We ran HSE06@PBE on Bi2S2Te (I41md, No. 109) and found that its theoretical bandgap is 1.7 eV.
When CaC2-type BaC2 is calculated with HSE06@PBE, the theoretical bandgap is 2.8 eV.
Experimentally, ZrO2 (Fm-3m) has a band gap of 5.8 eV (cubic fluorite, indirect). We ran LAK on cubic ZrO2 (Fm-3m) and found that its theoretical bandgap is 3.9 eV.
When rock salt MgS (Fm-3m, No. 225) (+0.75% equibiaxial strain in (111)) is calculated with GGA-PBE, the theoretical bandgap is 2.7 eV.
When Y2STe2 (P-6m2) is calculated with HSEsol, the theoretical bandgap is 1.5 eV.
Experiment gives (In0.25Ga0.75)2O3 (alloy) a band gap of 4.55 eV (film). When InGa3O6 (Cm, No. 8) (+1% equibiaxial strain in (001)) is calculated with HSE06@PBE, the theoretical bandgap is 3.2 eV.
We ran HSE on PbTi2SiO6 (P4/mmm) and found that its theoretical bandgap is 2.9 eV.
Experiment gives Re3B (Cmcm) a band gap of 0 eV (a metal, no gap). We ran DFT-LDA on Re3B (Cmcm, No. 63) and found that its theoretical bandgap is 0.0 eV.
We ran LAK on Pb2TiSnO6 (Amm2, No. 38) and found that its theoretical bandgap is 2.7 eV.
Experimentally, unstrained CaS (Fm-3m) has a band gap of 4.43 eV (roughly, an indirect gap between Γ and X, at an unstated temperature). We ran GW (G0W0 from LDA) on CaS (Fm-3m) (on the lattice of SrS) and found that its theoretical bandgap is 4.5 eV.
We ran GGA-PBE on In3BN4 (Pm, No. 6) (remark: doubtful: the gap is so narrow that the bands may be crossed or inverted) and found that its theoretical bandgap is 0.1 eV.
Experimentally, CdTe (P63mc) has a band gap of 1.47 eV (film, UV-Vis absorption). When wurtzite CdTe (P63mc) (-1% uniaxial strain along [0001]) is calculated with GLLB-SC, the theoretical bandgap is 1.3 eV.